First-principles data

At the r²SCAN level, Zn3Sc6CdMg2 (Cmmm, #65) shows a cell volume per atom of 20.6 Å^3/atom. At the EAM (force field) level, Ti2Ag (I4/mmm) (+1% uniaxial strain along [100]) shows a cell volume per atom of 18.0 Å^3/atom. At the r²SCAN+rVV10 level, Al5TaTi2 (Pmm2, #25) shows a cell volume per atom of 15.8 Å^3/atom. At the vdW-DF level, AlNaO2 (I-42d, #122) shows a cell volume per atom of 12.9 Å^3/atom. At the r²SCAN level, InZn3ScO6 (R3m, #160) (at a pressure of 8 GPa) shows a cell volume per atom of 11.8 Å^3/atom. At the revTPSS level, perovskite SrGeO3 shows a cell volume per atom of 11.3 Å^3/atom. As measured, SrGeO3 (C2/c) has a volume of 15.91 Å³/atom (293 K, diffraction). At the r²SCAN level, MgO2 (Pa-3) (-1% biaxial strain in the (001) plane) shows a cell volume per atom of 9.2 Å^3/atom. According to HISS+SOC, Cd2Be2SeTe3 (Amm2, #38) has a cell volume per atom of 26.6 Å^3/atom. At the GGA-PBEsol level, SrNaP (F-43m, #216) shows a cell volume per atom of 28.3 Å^3/atom. At the HSE06 level, CeScSi (I4/mmm) (-1% biaxial strain in the (001) plane) (remark: doubtful) shows a cell volume per atom of 24.5 Å^3/atom. Measurements on unstrained CeScSi (I4/mmm) find a volume of 24.26 Å³/atom (diffraction). According to LDA, ScK2H5 (P4/mmm, #123) has a cell volume per atom of 17.5 Å^3/atom. According to HSE06, Al7AgLa2 (P4mm, #99) has a cell volume per atom of 21.1 Å^3/atom. At the PET-OMat-S (machine-learned potential) level, InNi2AgSb (P3m1, #156) shows a cell volume per atom of 17.5 Å^3/atom. According to r²SCAN+D4+SOC, BiMg3ClI2 (Pm, #6) has a cell volume per atom of 36.5 Å^3/atom. At the r²SCAN level, BaSc2Ag3 (P4/mmm) shows a cell volume per atom of 23.5 Å^3/atom. At the PET-OMAD-S (machine-learned potential) level, AgPdZn3 (C2/c, #15) shows a cell volume per atom of 14.4 Å^3/atom. At the r²SCAN level, Ca2SeTe (P-6m2) shows a cell volume per atom of 36.2 Å^3/atom. According to LDA, MoTiGe2Si2 (Amm2, #38) has a cell volume per atom of 14.1 Å^3/atom. At the PET-OMat-S (machine-learned potential) level, AlGaP2 (I-42d, #122) shows a cell volume per atom of 20.9 Å^3/atom. At the rVV10 level, Y3Ge2 (R-3m, #166) shows a cell volume per atom of 29.1 Å^3/atom. At the GGA-PBEsol level, GaAlRu2 (P4/mmm, #123) shows a cell volume per atom of 13.3 Å^3/atom. According to HSE06+D3(BJ), TiPt2Se6 (P-3m1) (at 8 GPa) has a cell volume per atom of 18.1 Å^3/atom. According to LDA, W5Nb3 (Im-3m, #229) has a cell volume per atom of 16.0 Å^3/atom. According to HISS, MoSrO3 (C2/m, #12) has a cell volume per atom of 12.2 Å^3/atom.